crystal  space group  functional  result  observed
zirconium dioxide  C2/m  AM05  calculated min. direct gap 4.507 eV  ZrO2 (monoclinic, P21/c): smallest direct gap 5.3 eV (electron energy loss spectroscopy)
IrCu4Al5  P4/m  HSE06  average volume per atom 13.2 Å³ per atom  -